First-principles data

YbBi₂O₄Cl [P4/mmm, No. 123] | DFT (r2SCAN) | net magnetic moment μ: 0.00 μB per atom [expt.: saturation moment per atom 0.225 μB (tetragonal P4/mmm, powder, in a saturating field, 0.4 K, isothermal magnetization up to 70 kOe)]
Sr₄TaVO₈ [Cmmm, No. 65] | r²SCAN+U | net magnetic moment μ: 0.00 μB per atom
LiIrF₆ [R3̄, No. 148] | DFT (r2SCAN) | net magnetic moment μ: 0.00 μB per atom
BiMnSbO₆ [P3̄1c, No. 163] | r²SCAN+U | net magnetic moment μ: 0.00 μB per atom